Calculated properties

With PET-OMat-S (machine-learned potential), we obtain for In2GaAlN4 [P3m1] (10% unlike-species pairs, P3m1 ordering) an E_f of -0.38 eV per atom. With PET-OMat-S (machine-learned potential), we obtain for Sc3In2N5 [Immm] an E_f of -1.04 eV per atom. With PET-OMAD-S (machine-learned potential), we obtain for HfPt3Si4 [Pm] an E_f of -0.63 eV per atom. Calculations on Ag3In [Cmmm] with DFT-PBE (remark: doubtful: it includes the strain energy of another functional's geometry) yield an E_f of 0.10 eV per atom. With DFT-PBEsol, we obtain for AgTlSe2 [R3m] an E_f of -0.12 eV per atom. With DFT (LDA), we obtain for rock-salt InN [Fm-3m] an E_f of -0.03 eV per atom. Measurements on InN (wurtzite, P63mc) find a formation enthalpy of -17.6 kJ/mol (298 K). With PET-OMat-S (machine-learned potential), we obtain for hexagonal gallium monotelluride (remark: doubtful: it includes the strain energy of another functional's geometry) an E_f of -0.36 eV per atom. When GaTe (C2/m) is measured, the formation enthalpy is -0.40835 eV/atom (298 K, calorimetry). Calculations on MgZnO2 [P-4m2] with DFT-PBE yield an E_f of -2.06 eV per atom. Calculations on HgMnTe2 [R3m] with PET-OMat-S (machine-learned potential) (remark: not the ground state) yield an E_f of -0.13 eV per atom. With PBE+U, we obtain for NiZrO3 [R-3] an E_f of -2.75 eV per atom. Calculations on In4Te3 [R-3m] with DFT-PBE yield an E_f of -0.29 eV per atom. Experimentally, In4Te3 (Pnnm) has a formation enthalpy of -235.5 kJ/mol (powder, 298.15 K, bomb calorimetry of the reaction with Te to InTe). Calculations on InAlO3 [R32] with DFT (r2SCAN) (remark: doubtful: it includes the strain energy of another functional's geometry) yield an E_f of -2.52 eV per atom. With DFT-PBE, we obtain for dirubidium tungstate (Rb2WO4) [Fd-3m] an E_f of -2.14 eV per atom. With PET-OMat-S (machine-learned potential), we obtain for YHfFe4 [F-43m] an E_f of -0.14 eV per atom. Calculations on InGa3Al2N6 [P3m1] with MACE-MPA-0 (machine-learned potential) yield an E_f of -0.69 eV per atom. Calculations on SnSiO4 [Ima2] with DFT (LDA) yield an E_f of -2.27 eV per atom. With SevenNet-l3i5 (machine-learned potential), we obtain for tin(II) oxide (SnO) [F-43m] (remark: doubtful: it includes the strain energy of another functional's geometry) an E_f of -0.81 eV per atom. Experiment gives SnO (P4/nmm) a formation enthalpy of -280.7 kJ/mol (298 K). Calculations on Ta2Nb2VN5 [C2/m] with DFT (r2SCAN) (remark: doubtful: it includes the strain energy of another functional's geometry) yield an E_f of -1.11 eV per atom. Calculations on TaWC [P3m1] with DFT-PBEsol yield an E_f of -0.39 eV per atom. Calculations on InGaAs2 [R-3m] with PET-MAD-S 1.6 (machine-learned potential) yield an E_f of -0.07 eV per atom. With PBE+U, we obtain for CsYNiF6 [Imma] an E_f of -3.45 eV per atom. Calculations on Mg2ZnSn2 [P2/c] with RPBE (remark: doubtful: it includes the strain energy of another functional's geometry) yield an E_f of 0.09 eV per atom. Calculations on AuSbF4 [Cmmm] with PET-MAD-S 1.6+D3(BJ) (machine-learned potential) yield an E_f of -1.55 eV per atom. With DFT-PBE, we obtain for Sc3Y2N5 [I4/mmm] an E_f of -1.76 eV per atom. With PET-MAD-S 1.6 (machine-learned potential), we obtain for Ge2C3 [R3m] an E_f of 0.85 eV per atom. With rev-vdW-DF2, we obtain for germanium(II) sulfide (GeS) [P6_3mc] an E_f of -0.19 eV per atom. In the lab, GeS (Pnma) shows a formation enthalpy of -69 kJ/mol (298 K). Calculations on Fe2SiP [Pmc2_1] (magnetic ordering: ferromagnetic) with DFT (r2SCAN) (remark: doubtful: it includes the strain energy of another functional's geometry) yield an E_f of -0.27 eV per atom. Calculations on InGaAsP [Pmm2] with PET-OMat-S (machine-learned potential) yield an E_f of -0.28 eV per atom. Calculations on NaAsSeTe [P3m1] with DFT-PBEsol yield an E_f of -0.19 eV per atom. With MACE-MPA-0 (machine-learned potential), we obtain for SrPbRu2O6 [Imm2] an E_f of -1.50 eV per atom. With DFT-PBEsol, we obtain for Bi4O4TeSe [Cmmm] an E_f of -1.01 eV per atom. With DFT-PBEsol, we obtain for In2Ga3AlAs6 [P3m1] an E_f of -0.26 eV per atom.